Task: estimate the DFT-PBEsol result for Ta₆VSiC₄ in P6̄m2.
Answer: volume 12.8 Å³ per atom

Task: estimate the Buckingham (force field) result for rutile titania in P4₂/mnm (+2% uniaxial strain along [001]).
Answer: volume 10.2 Å³ per atom
In the lab, unstrained TiO2 (P42/mnm) shows a volume of 10.41 Å³/atom (diffraction).

Task: estimate the PET-MAD-S 1.6+D3(BJ) (machine-learned potential) result for AlBNSb in P6̄m2.
Answer: volume 16.9 Å³ per atom

Task: estimate the MACE-MPA-0 (machine-learned potential) result for beta′-molybdic oxide (remark: doubtful).
Answer: volume 14.7 Å³ per atom
Experiment gives it a volume of 13.18 Å³/atom (diffraction).

Q: What does DFT-PBEsol give for PbHgSeTe in R3m?
A: The volume is 27.8 Å³ per atom.

Q: What does Stillinger-Weber (force field) give for Zn₅S₂Se₂Te in R3m?
A: The volume is 23.0 Å³ per atom.

Task: estimate the DFT-PBE result for NdFeSn4 in I4/mcm.
Answer: volume 24.9 Å³ per atom

Task: estimate the DFT-r2SCAN result for platinum (at 15 GPa).
Answer: volume 14.6 Å³ per atom
In the lab, Pt (Fm-3m) at ambient pressure shows a volume of 15.08 Å³/atom (diffraction).

Q: What does DFT-PBEsol give for MnPtAgGe in F-43m?
A: The volume is 15.3 Å³ per atom.

Q: What does PET-OMat-S (machine-learned potential) give for Hf2MoMnAl2 in Amm2 (-1% biaxial strain in the (010) plane)?
A: The volume is 16.5 Å³ per atom.

Q: What does DFT-PBE give for TiVO3 in R-3 (remark: not the ground state)?
A: The volume is 10.3 Å³ per atom.

Task: estimate the DFT-PBE result for Li2MgIn in Fm-3m.
Answer: volume 19.1 Å³ per atom

Q: What does PET-OMAD-S (machine-learned potential) give for Rb2TeO3 in C2/m?
A: The volume is 23.4 Å³ per atom.
Experimentally, it has a volume of 22.73 Å³/atom (diffraction).

Task: estimate the DFT (LDA) result for TiCu in P4/nmm (-1.5% biaxial strain in the (001) plane).
Answer: volume 13.2 Å³ per atom
When unstrained TiCu (P4/nmm) is measured, the volume is 14.22 Å³/atom (diffraction).

Task: estimate the MACE-MPA-0 (machine-learned potential) result for InGa3Sb4 in P3m1.
Answer: volume 31.3 Å³ per atom

Task: estimate the DFT-PBEsol result for Cu2ZnSiSe4 in I-4.
Answer: volume 20.8 Å³ per atom

Task: estimate the DFT-PBEsol result for PbRuP₂ in R3m.
Answer: volume 22.0 Å³ per atom

Q: What does rev-vdW-DF2 give for 2H-tungsten telluride in P6₃/mmc (-1.5% biaxial strain in the (0001) plane)?
A: The volume is 24.9 Å³ per atom.

Q: What does DFT-PBEsol give for BaPbTi₂O₆ in Fm3̄m (at 16 GPa)?
A: The volume is 11.5 Å³ per atom.

Task: estimate the DFT-PBE result for Ga₂AsBi in P4̄m2.
Answer: volume 28.5 Å³ per atom

Q: What does DFT-r2SCAN give for scheelite LuNbO4 in I41/a (at 5 GPa)?
A: The volume is 11.6 Å³ per atom.

Q: What does DFT-PBE give for TiMo₅N₆ in C2/m?
A: The volume is 10.1 Å³ per atom.

Q: What does TPSS give for In₇P in P6̄m2?
A: The volume is 25.0 Å³ per atom.

Task: estimate the DFT-PBEsol result for Bi₃InO₄Se₂ in Amm2.
Answer: volume 17.7 Å³ per atom

Q: What does DFT-PBE give for Hf₇ZrC₈ in C2/m (at 5 GPa)?
A: The volume is 12.4 Å³ per atom.

Task: estimate the rev-vdW-DF2 result for Ge₂SbBiTe₅ in P3m1.
Answer: volume 30.7 Å³ per atom

Q: What does DFT-PBEsol give for BaTi2O5 in C2?
A: The volume is 12.6 Å³ per atom.
Measurements on BaTi2O5 (C2) find a volume of 12.70 Å³/atom (293 K, diffraction).

Task: estimate the GFN1-xTB (tight binding) result for NbWS4 in P-6m2 (+3% biaxial strain in the (0001) plane).
Answer: volume 17.6 Å³ per atom

Task: estimate the PW91 result for A-type lanthanum(III) oxide.
Answer: volume 16.7 Å³ per atom
As measured, La2O3 (Ia-3) has a volume of 18.62 Å³/atom (diffraction).

Q: What does DFT-PBE give for Li6F5Br in P2/m (at 6 GPa)?
A: The volume is 10.0 Å³ per atom.

Task: estimate the DFT-PBE result for hcp elemental sodium.
Answer: volume 37.1 Å³ per atom
In the lab, it shows a volume of 37.81 Å³/atom (5 K, diffraction).

Task: estimate the DFT-PBE result for NiAs-type IrSn in P63/mmc.
Answer: volume 19.8 Å³ per atom
Experiment gives it a volume of 19.05 Å³/atom (diffraction).